Computed values

crystal	space group	system	functional	result	measured
orthorhombic Ti₁₂HfIn₃	Imm2, No. 44	at p = 6 GPa	DFT (r2SCAN)	cell parameter a 5.859 angstrom; b 9.410 angstrom; lattice constant c 10.07 angstrom; ρ 6.563 g cm⁻³; mean nearest-neighbour distance 2.872 angstrom; min. Hf–1NN distance 2.892 angstrom	-
orthorhombic Al₄CO₄	Cmc2₁, No. 36	uniaxial strain ε = +1% along [001]	DFT (r2SCAN)	cell parameter a 5.723 angstrom; b 8.501 angstrom; lattice constant c 9.181 angstrom; ρ 2.735 g cm⁻³; mean nearest-neighbour distance 1.800 angstrom; min. C–1NN distance 1.900 angstrom	Al4CO4 (Cmc21): a = 5.76, b = 8.537, c = 9.121 Å (diffraction, on the paper's own axes)
orthorhombic TaNb₂SiGe	Pmc2₁, No. 26	-	DFT (r2SCAN)	cell parameter a 3.524 angstrom; b 13.55 angstrom; lattice constant c 6.775 angstrom; ρ 9.597 g cm⁻³; mean nearest-neighbour distance 2.564 angstrom	-
trigonal IrPt₄Ag₃	P3m1, No. 156	-	DFT-PBEsol	cell parameter a 2.756 angstrom; lattice constant c 18.75 angstrom; ρ 17.45 g cm⁻³; mean nearest-neighbour distance 2.748 angstrom; min. Ag–1NN distance 2.756 angstrom; longest center-to-vertex distance in the Ag coordination polyhedron 2.889 angstrom	-
monoclinic YAlCl₆	C2, No. 5	+1% biaxial strain parallel to (001)	HSE06+D3	cell parameter a 6.507 angstrom; b 11.28 angstrom; lattice constant c 6.396 angstrom; ρ 2.476 g cm⁻³; mean nearest-neighbour distance 2.373 angstrom; min. Cl–1NN distance 2.326 angstrom	-
orthorhombic C₂Cl₄N₃P	Cmcm, No. 63	+0.75% biaxial strain parallel to (010)	HSE06+D3	cell parameter a 7.344 angstrom; b 12.81 angstrom; lattice constant c 8.832 angstrom; ρ 1.909 g cm⁻³; mean nearest-neighbour distance 1.553 angstrom; min. C–1NN distance 1.306 angstrom	-
monoclinic Cu₂As₂O₇	C2/m, No. 12	uniaxial strain ε = -0.8% along [001]	DFT (r2SCAN)	cell parameter a 7.184 angstrom; b 8.271 angstrom; lattice constant c 4.868 angstrom; ρ 4.774 g cm⁻³; mean nearest-neighbour distance 1.729 angstrom; min. Cu–1NN distance 1.920 angstrom	unstrained Cu2As2O7 (monoclinic): density = 4.67 g/cm³
monoclinic C₁₄H₈S₆	P2₁/c, No. 14	-	r²SCAN+D3(BJ)	cell parameter a 7.713 angstrom; b 6.070 angstrom; lattice constant c 31.12 angstrom; ρ 1.706 g cm⁻³; mean nearest-neighbour distance 1.280 angstrom; β (conventional cell) 99.99 °	a = 7.829 Å (single crystal, 298.1 K, single-crystal X-ray diffraction, on the paper's own axes)
cubic RhSn	P2₁3, No. 198	at p = 3 GPa	DFT (r2SCAN)	cell parameter a 5.130 angstrom; ρ 10.90 g cm⁻³; mean nearest-neighbour distance 2.688 angstrom; min. Sn–1NN distance 2.688 angstrom; longest center-to-vertex distance in the Sn coordination polyhedron 3.181 angstrom; ΔV/V_0 -1.743 %	RhSn (FeSi type (B20), P213) at ambient pressure: a = 5.12 Å
trigonal Y₂Pd₄In₃	P3̄m1, No. 164	-	DFT (r2SCAN)	cell parameter a 4.762 angstrom; lattice constant c 9.083 angstrom; ρ 8.826 g cm⁻³; mean nearest-neighbour distance 2.821 angstrom	-
tetragonal MgPd₅Cd₂	I4/mmm, No. 139	-	DFT (r2SCAN)	cell parameter a 4.274 angstrom; lattice constant c 14.07 angstrom; ρ 10.09 g cm⁻³; mean nearest-neighbour distance 2.753 angstrom	-
tetragonal Li₂O	P4₂/mnm, No. 136	-	DFT (r2SCAN)	cell parameter a 4.277 angstrom; lattice constant c 3.070 angstrom; ρ 1.767 g cm⁻³; mean nearest-neighbour distance 1.889 angstrom	Li2O (fluorite, Fm-3m): density = 2.01 g/cm³ (X-ray)
tetragonal NiNbGe₂	P4/nmm, No. 129	ferromagnetic (001) sheets with alternating magnetization	DFT-PBEsol	cell parameter a 3.653 angstrom; lattice constant c 8.728 angstrom; ρ 8.463 g cm⁻³; mean nearest-neighbour distance 2.507 angstrom	-
Pt2Mo-type VNi₂	-	+1.2% biaxial strain parallel to (001)	DFT (r2SCAN)	cell parameter a 2.533 angstrom; b 3.573 angstrom; lattice constant c 7.474 angstrom; ρ 8.264 g cm⁻³; mean nearest-neighbour distance 2.477 angstrom; min. Ni–1NN distance 2.477 angstrom	VNi2 (Immm): a = 2.559, b = 3.549, c = 7.641 Å (diffraction, on the paper's own axes)
orthorhombic ZrTa₄Mo	Amm2, No. 38	-3% biaxial strain parallel to (010)	DFT (r2SCAN)	cell parameter a 4.603 angstrom; b 3.415 angstrom; lattice constant c 13.63 angstrom; ρ 14.12 g cm⁻³; mean nearest-neighbour distance 2.782 angstrom; min. Ta–1NN distance 2.754 angstrom	-
monoclinic Hf₂SnSe₆	C2/m, No. 12	-	r²SCAN+rVV10	cell parameter a 16.83 angstrom; b 3.776 angstrom; lattice constant c 7.694 angstrom; ρ 6.663 g cm⁻³; mean nearest-neighbour distance 2.657 angstrom; β (conventional cell) 104.6 °	-
tetragonal Cd₅S₂Se₃	I4/mmm, No. 139	-	DFT (r2SCAN)	cell parameter a 3.967 angstrom; lattice constant c 27.96 angstrom; ρ 6.516 g cm⁻³; mean nearest-neighbour distance 2.734 angstrom; min. Cd–1NN distance 2.662 angstrom; longest center-to-vertex distance in the Cd coordination polyhedron 2.900 angstrom	-
orthorhombic Sn₆TeSe	Pmm2, No. 25	+0.8% biaxial strain parallel to (010)	DFT-PBEsol	cell parameter a 4.358 angstrom; b 6.006 angstrom; lattice constant c 17.14 angstrom; ρ 6.801 g cm⁻³; mean nearest-neighbour distance 2.990 angstrom; min. Sn–1NN distance 2.938 angstrom	-
Mo2SSe3	Pm	-	r²SCAN+rVV10	cell parameter a 5.926 angstrom; b 3.259 angstrom; lattice constant c 6.410 angstrom; ρ 6.181 g cm⁻³; mean nearest-neighbour distance 2.478 angstrom	-
orthorhombic Sc₃InGaN₅	Imm2, No. 44	-	hybrid DFT (HSE06)	cell parameter a 3.160 angstrom; b 4.519 angstrom; lattice constant c 15.76 angstrom; ρ 5.747 g cm⁻³; mean nearest-neighbour distance 2.202 angstrom; min. Ga–1NN distance 2.140 angstrom	-
tetragonal SO₃	P4̄2₁c, No. 114	-	r²SCAN+D3(BJ)	cell parameter a 9.210 angstrom; lattice constant c 4.888 angstrom; ρ 2.565 g cm⁻³; mean nearest-neighbour distance 1.455 angstrom; min. O–1NN distance 1.398 angstrom; longest center-to-vertex distance in the O coordination polyhedron 1.643 angstrom	SO3 (phase not stated): density = 2.29 g/cm³ (298 K)
cubic Cs₂SiF₆	Fm3̄m, No. 225	-	hybrid DFT (HSE06)	cell parameter a 9.009 angstrom; ρ 3.706 g cm⁻³; mean nearest-neighbour distance 2.039 angstrom; min. Si–1NN distance 1.697 angstrom; longest center-to-vertex distance in the Si coordination polyhedron 1.697 angstrom	a = 8.89 Å (K2PtCl6 type (J1_1))
LuCoIr4	Cmmm	at 10 GPa	DFT-PBEsol	cell parameter a 5.175 angstrom; b 8.436 angstrom; lattice constant c 4.196 angstrom; ρ 18.18 g cm⁻³; mean nearest-neighbour distance 2.534 angstrom; average Lu-site bond length (18 nearest neighbors) 3.150 angstrom	-
NiAs-type TiTe	-	at p = 3 GPa	DFT (r2SCAN)	cell parameter a 3.651 angstrom; lattice constant c 7.158 angstrom; ρ 7.051 g cm⁻³; mean nearest-neighbour distance 2.765 angstrom	TiTe (hexagonal, P63/mmc) at ambient pressure: a = 3.842, c = 6.403 Å
ScPdSn	P-62m	-2% uniaxial strain along [0001]	DFT (r2SCAN)	cell parameter a 7.565 angstrom; lattice constant c 3.517 angstrom; ρ 7.719 g cm⁻³; mean nearest-neighbour distance 2.804 angstrom; min. Pd–1NN distance 2.735 angstrom; longest center-to-vertex distance in the Pd coordination polyhedron 2.949 angstrom	unstrained ScPdSn (Fe2P type, P-62m): a = 7.471, c = 3.62 Å
n-butane (C₄H₁₀)	-	at p = 4 GPa	HSE06+D3	cell parameter a 5.258 angstrom; b 4.773 angstrom; lattice constant c 7.005 angstrom; ρ 1.131 g cm⁻³; mean nearest-neighbour distance 1.089 angstrom; min. H–1NN distance 1.087 angstrom	C4H10 (P21/c): a = 5.708, b = 5.174, c = 7.87 Å (65 K, neutron powder diffraction, on the paper's own axes)
orthorhombic Mg₂STe	Pmc2₁, No. 26	-	DFT-PBEsol	cell parameter a 4.304 angstrom; b 7.399 angstrom; lattice constant c 6.884 angstrom; ρ 3.155 g cm⁻³; mean nearest-neighbour distance 2.535 angstrom	-
rhombohedral Sc₂In₂GaN₅	R3m, No. 160	-	DFT (r2SCAN)	cell parameter a 3.204 angstrom; lattice constant c 38.94 angstrom; ρ 6.611 g cm⁻³; mean nearest-neighbour distance 2.244 angstrom	-
trigonal HgZn₂S₂Se	P3m1, No. 156	-	DFT-PBEsol	cell parameter a 3.938 angstrom; lattice constant c 9.908 angstrom; ρ 5.922 g cm⁻³; mean nearest-neighbour distance 2.387 angstrom	-
orthorhombic Hf₄TiAl₃	Fmmm, No. 69	-	DFT (r2SCAN)	cell parameter a 6.157 angstrom; b 7.930 angstrom; lattice constant c 12.36 angstrom; ρ 9.275 g cm⁻³; mean nearest-neighbour distance 2.925 angstrom; min. Ti–1NN distance 2.948 angstrom	-
monoclinic ZrTiSe₃Te	Cm, No. 8	-	r²SCAN+rVV10	cell parameter a 14.13 angstrom; b 3.729 angstrom; lattice constant c 6.469 angstrom; ρ 5.490 g cm⁻³; mean nearest-neighbour distance 2.625 angstrom; β (conventional cell) 116.7 °	-
hexagonal LiIO₃	-	-	DFT-PBEsol	cell parameter a 5.404 angstrom; lattice constant c 5.062 angstrom; ρ 4.717 g cm⁻³; mean nearest-neighbour distance 1.881 angstrom; min. I–1NN distance 1.834 angstrom; longest center-to-vertex distance in the I coordination polyhedron 1.834 angstrom	a = 5.48, c = 5.17 Å (E2_3), density = 4.502 g/cm³ (305 K)